In2Pd3 in #70 by GGA-PBEsol → V/N 17.1 A^3/atom
B3GaP2Sb2 in #38 by PET-OMAD-S (machine-learned potential) → lowest ω_opt(Γ) (< 0 if imaginary) 34.64 cm-1
Al2S2Se in #109 by r²SCAN (remark: doubtful: it includes the strain energy of another functional's geometry) → formation enthalpy -1.18 eV per atom
Nb2SSeTe2 in P3m1, P3m1 order with 4% unlike pairs by rev-vdW-DF2 → formation enthalpy -0.71 eV per atom
LaP2Pt2Sr in #164 by PET-OMat-S (machine-learned potential) → lowest ω_opt(Γ) (< 0 if imaginary) 60.96 cm-1
BRhRuTi in #216 by PET-OMat-S (machine-learned potential) (remark: without LO-TO splitting) → highest Γ-point phonon frequency 287 cm-1
ordered Mg0.5Hg0.5Se in #122 by TM → V/N 27.5 A^3/atom
BaMgO6TaY in #216 by GGA-PBEsol → formation enthalpy -2.98 eV per atom
MoReS4 in P-6m2, at 0.5 GPa by rev-vdW-DF2 → V/N 17.5 A^3/atom
CoIrGe2 in P21 by r²SCAN → cell parameter a 4.783 angstrom, lattice constant b 4.792 angstrom, length of lattice vector c 4.818 angstrom, volumetric mass density 11.93 g/cc, average nearest-neighbor distance 2.344 angstrom, interaxial angle β in the conventional cell 90.58 deg
BeZnGe2N4 in Ama2 by r²SCAN → me* 0.23 mₑ
Ga2Ni3Pd3 in #47 by MACE-MPA-0 (machine-learned potential) → formation enthalpy -0.35 eV per atom
MoS2Se2Sn in #160, P = 3 GPa by rSCAN → DOS within ~0.2 eV of EF 0.123 states/eV per atom
Ge6NbV2 in #21 by GGA-PBEsol → DOS within ~0.2 eV of EF 0.564 states/eV per atom
Ca2HfTiO6 in I4/m by vdW-DF2 (remark: doubtful) → me* 1.10 mₑ
Co5NbNiTi in #25 by GGA-PBEsol → net magnetization 0.36 μ_B/atom
BHfZr in #11, P21/m configuration, 64% heteroatomic pairs by optB88-vdW → DOS within ~0.4 eV of EF 0.645 states/eV per atom
ordered Hf1.5Ti0.5CS in #156 by AM05 → calculated band-gap energy 0.00 eV
orthorhombic perovskite BiInO3 in #33 by r²SCAN → V/N 14.2 A^3/atom [measured: volume 13.99 Å³/atom (diffraction)]
Ag2AsBiSe4 in #74, P = 3 GPa by r²SCAN → cell parameter a 7.863 angstrom, lattice constant b 8.069 angstrom, length of lattice vector c 11.24 angstrom, volumetric mass density 7.593 g/cc, average nearest-neighbor distance 2.779 angstrom, shortest Ag–X distance (X in the first shell) 2.741 angstrom
BePSbSn in #9 by r²SCAN → harmonic mean of the directional hole effective masses 0.149 mₑ, GH 43.55 GPa, Hill Young's modulus EH 106.4 GPa, Poisson's ratio from the Hill-averaged bulk and shear moduli 0.222, longitudinal sound speed in the polycrystalline material 4.974 km s⁻¹
AlBGa2N4 in #187 by r²SCAN → V/N 10.0 A^3/atom
Al4GaN4As in I-4m2, +3% uniaxial strain along [001] by r²SCAN+rVV10 → DOS within ~0.2 eV of EF 0.107 states/eV per atom, strain energy per atom 4.795 meV atom⁻¹, axial stress under uniaxial loading (tensile positive) 4.103 GPa
Zr3S5Te in P3m1 by DFT-LDA (remark: doubtful: it includes the strain energy of another functional's geometry) → formation enthalpy -1.55 eV per atom
Co3RuW2 in #166 by GGA-PBEsol (remark: doubtful: two programs disagree under PBEsol) → net magnetization 0.11 μ_B/atom
BiSc4SnTe2 in #10 by r²SCAN → volumetric mass density 6.073 g/cc, average nearest-neighbor distance 2.927 angstrom, cell parameter a 7.262 angstrom, lattice constant b 4.185 angstrom, length of lattice vector c 7.276 angstrom, interaxial angle β in the conventional cell 109.4 deg
Se2W in #205, P = 8 GPa by GFN1-xTB (tight binding) → V/N 18.2 A^3/atom [measured: Se2W (P63/mmc) at ambient pressure: volume 20.15 Å³/atom (diffraction)]
Cu3Ti2 in #139, +1.5% shear deformation between [001] and [100] by r²SCAN → DOS within ~0.2 eV of EF 0.537 states/eV per atom, spin polarisation of the electronic states near the Fermi level -18.37 %, maximum local spin moment 0.516 μB
COV2 in #194 by GGA-PBEsol → bulk modulus 273 GPa
O3PbZr in #99 by HSE06@PBE → calculated band-gap energy 3.18 eV
O7SSn4 in #146 by HSE → cell parameter a 7.561 angstrom, length of lattice vector c 8.712 angstrom, volumetric mass density 7.148 g/cc, average nearest-neighbor distance 2.108 angstrom, shortest S–X distance (X in the first shell) 2.380 angstrom, first-shell S bond distance (max.) 2.380 angstrom
Ge2SbScTe5 in #156, (0001) in-plane biaxial strain of +2% by LDA (VWN) → calculated direct band gap 0.456 eV